DFT results

formula	space group	case	functional	remark	result	observed
K2WCl6	Fm-3m	-0.5% biaxial strain in the (001) plane	DFT (r2SCAN)	-	V/N 25.8 Å^3/atom	-
S2 V1	-	two-dimensional crystal, using the TaS₂ cell parameters	DFT-PBE	-	IP 5.95 eV	-
Mn1 O2	Pa3̄	ferromagnetic order	rSCAN	-	maximum spin magnetic moment on a single atom 2.925 μB	Mn1 O2 (P42/mnm): ordered moment 2.34 μB (for Mn)
4Hc-TaSe₂	-	-	PBE+D3(BJ)	-	E_f -0.81 eV/atom	-
natrite (Na₂CO₃)	-	(001) biaxial strain, ε = -1.2%	DFT-PBE	-	strain energy per atom 1.403 meV/atom; average in-plane stress (tensile positive) -1.364 GPa	-
Al1 Au1 Te2	P3m1	under biaxial strain of -3.6% in the (0001) plane, other dimensions fixed	r2SCAN+D3(BJ)	-	density of states within about 0.2 eV of the Fermi energy 0.236 states/eV per atom; avg. Fermi velocity v_F 3.486 10⁵ m/s	-
Ge4 S2 Se1 Te1	Pmmm	-	PET-OMAD-S (machine-learned potential)	-	V/N 21.5 Å^3/atom	-
S5 Ta3 Te1	-	two-dimensional crystal, +4% in-plane biaxial strain	DFT (LDA)	doubtful	density of states within about 0.2 eV of the Fermi energy 0.363 states/eV per atom	-
perovskite YCrO₃	-	under +2.4% shear between [100] and [001]	DFT-PBE	not the ground state	maximum spin magnetic moment on a single atom 2.929 μB	unstrained YCrO3 (Pnma): ordered moment 2.96 μB (for Cr, 4.2 K)
Bi1 Ge1 Sb1 Te4	-	two-dimensional crystal	DFT-PBE	doubtful	IP 4.62 eV	-
1T-TiSe₂	-	P = 1 GPa	PBE+D3(BJ)	-	lowest optical-branch frequency at the BZ center (negative for an imaginary mode) 142.2 cm⁻¹	-
ordered Al₀.₇₅In₀.₂₅N	Pm3̄m	uniaxial [110] strain of -3%, laterally clamped	PET-OMat-S (machine-learned potential)	-	lowest optical-branch frequency at the BZ center (negative for an imaginary mode) 140.8 cm⁻¹	-
Ag2VNbO6	Fm-3m	-	hybrid DFT (HSE06)	-	calculated band gap 1.42 eV	-
SrS2	I4/mcm	-	DFT (r2SCAN)	-	V/N 24.1 Å^3/atom	-
C2 Nb4 P1 S1	P6̄m2	(0001) biaxial strain, ε = +2.4%	DFT-PBE	-	calculated band gap 0.00 eV	-
BiSbSe2Te	R3m	-	PBEsol+D3	-	V/N 28.2 Å^3/atom	-